{"formula": "CsKSeF6", "sg": "P312, #149", "xc": "SevenNet-l3i5 (machine-learned potential)", "min. optical phonon freq. at Γ (imag. as negative) [cm⁻¹]": -134.8}
{"formula": "RaO", "sg": "P6_3mc, #186", "xc": "HSEsol", "calculated VBM–CBM gap [eV]": 2.2}
{"formula": "MgCdZn4O6", "sg": "P3, #143", "case": "+3% biaxial strain in the (0001) plane", "xc": "PBEsol", "mean atomic volume [Å³/atom]": 13}
{"formula": "CsKCd2As2", "sg": "P3m1", "xc": "HSEsol", "calculated VBM–CBM gap [eV]": 0.2}
{"formula": "MnSn2TaO8", "sg": "Immm, #71", "xc": "HSE12", "maximum local spin moment [μB]": 3.555}
{"formula": "Nb2CSb MAX phase", "xc": "PBEsol", "E_f [eV/atom]": -0.5}
{"formula": "C8H8Br4", "sg": "P21/c", "case": "at 0.5 GPa", "observed": "C8H8Br4 (P21/c) at ambient pressure: volume 13.40 Å³/atom (173 K, diffraction)", "xc": "HSE06+D3(BJ)", "mean atomic volume [Å³/atom]": 13}
{"formula": "CuIrBr6", "sg": "C2/m, #12", "xc": "r2SCAN+D3(BJ)", "remark": "doubtful: it includes the strain energy of another functional's geometry", "E_f [eV/atom]": -0.5}
{"formula": "Cu2CdSiS2Se2", "sg": "Fmm2", "xc": "BLYP+D3", "mean atomic volume [Å³/atom]": 21}
{"formula": "TiVS2Se2", "sg": "P-3m1", "case": "on the lattice of HfVS2Se2", "xc": "r2SCAN+rVV10", "calculated VBM–CBM gap [eV]": 0.0}
{"formula": "Zr2FeIr2CoAl2", "sg": "P-4m2, #115", "case": "+0.5% uniaxial strain along [001]", "xc": "PBEsol", "average strain perpendicular to the loading direction [%]": -0.180}
{"formula": "Hg5S2Te3", "sg": "I-4m2, #119", "case": "+1.12% shear strain between [001] and [110]", "xc": "Stillinger-Weber (force field)", "ΔE vs. the undeformed cell [meV per atom]": 0.247, "σ_shear [GPa]": 0.234}